Within optB88-vdW, orthorhombic RuCuAl4 (Cmmm) ((100) biaxial strain, ε = -1.5%) is found to have a volume of 14.2 Å^3/atom.
rhodochrosite (MnCO3) (R-3c) (+1% uniaxial strain along [11-20]) was studied in DFT-PBEsol, where its volume equals 10.0 Å^3/atom. In the lab, unstrained MnCO3 (R-3c) shows a volume of 10.29 Å³/atom (295 K, diffraction).
Within PET-MAD-S 1.6 (machine-learned potential), orthorhombic Pd2GeIn (C222) (pressurized to 5 GPa) is found to have a volume of 16.6 Å^3/atom.
Within PET-OMAD-S (machine-learned potential), monoclinic Nb6CN5 (C2/m) is found to have a volume of 10.7 Å^3/atom.
Within PBE+D3(BJ), NbW2MoS8 (Pmm2) (+2% biaxial strain in the (010) plane) is found to have a volume of 18.2 Å^3/atom.
Within PBE+D3(BJ), ReSTe (P63mc) is found to have a volume of 19.8 Å^3/atom. Experimentally, ReSTe (F-43m) has a volume of 21.19 Å³/atom (diffraction).
Within PET-OMat-S (machine-learned potential), tetragonal LaLuAl2O6 (P4/mmm) (pressurized to 4.5 GPa) is found to have a volume of 10.3 Å^3/atom.
Nb3MoS7Se (P3m1) (+1.5% biaxial strain in the (0001) plane) was studied in DFT (LDA), where its volume equals 18.8 Å^3/atom.
Mg2AsBr (R3m) (at 4 GPa) was studied in PBE+D3(BJ), where its volume equals 24.8 Å^3/atom.
trigonal Ga2AlP2Sb (P3m1) was studied in DFT-PBE, where its volume equals 23.7 Å^3/atom.
monoclinic magnesium metastannate (C2/m) was studied in SevenNet-l3i5 (machine-learned potential), where its volume equals 12.3 Å^3/atom.
Within DFT-r2SCAN, tetragonal TaNb2C3 (I4/mmm) is found to have a volume of 11.2 Å^3/atom.